tetragonal C3TiZr2 [I4/mmm, No. 139] was studied in MS0, where its formation enthalpy equals -0.83 eV per atom.
Within HSE06, orthorhombic BeCdHgTe3 [Imm2, No. 44] is found to have a cell volume per atom of 30.6 Å^3/atom.
Within HSE06+D3, SnCl3Br [Pmn21] (at 3 GPa) is found to have a lattice constant a of 7.254 angstrom, a b of 6.361 angstrom, a cell parameter along the c axis of 5.992 angstrom, a crystal density of 3.663 g cm⁻³, an average distance from each atom to its closest neighbor of 2.309 angstrom and a minimum first-shell coordination distance d_min of Cl of 2.284 angstrom.
Within PET-OMat-S (machine-learned potential), trigonal AlGaNP [P3m1, No. 156] (external pressure of 4.5 GPa) is found to have a cell volume per atom of 15.3 Å^3/atom.
tetragonal Ag8Cr [I4/mmm, No. 139] was studied in AM05, where its electronic DOS in a window of about ±0.2 eV centered on the Fermi energy equals 0.307 states/eV per atom, its DOS spin polarization near EF equals -11.51 % and its highest spin moment of any atom equals 3.740 μ_B.
Within HSE06, wurtzite BP ((10-10) in-plane biaxial strain of +0.5%) is found to have a computed minimum vertical band gap of 3.621 eV. In experiments on BP (F-43m), the smallest direct gap is 4.25 eV (film, photo- and electroreflectance).
Within LDA, rhombohedral GeHfO3 [R3m, No. 160] is found to have a cell volume per atom of 13.5 Å^3/atom.
ScIn3GaN5 [R3m] (-1.5% biaxial strain in the (0001) plane) was studied in HSE06, where its cell volume per atom equals 14.1 Å^3/atom.